Q: What does optB86b-vdW give for trigonal ZrLi₂F₆?
A: The atomic volume is 11.2 Å^3/atom.
In the lab, it shows a volume of 11.09 Å³/atom (diffraction).

Q: What does revPBE give for Heusler SnTiRu₂ in No. 225?
A: The atomic volume is 15.8 Å^3/atom.

Q: What does HSE06+D3 give for tongbaite (Cr₃C₂)?
A: The atomic volume is 8.9 Å^3/atom.
In experiments on Cr3C2 (Pnma), the volume is 8.98 Å³/atom (diffraction).

Q: What does DFT (PBE) give for Sr₄V₂O₂₁Se₆ in No. 43?
A: The atomic volume is 16.1 Å^3/atom.
Experiment gives it a volume of 14.90 Å³/atom (296 K, diffraction).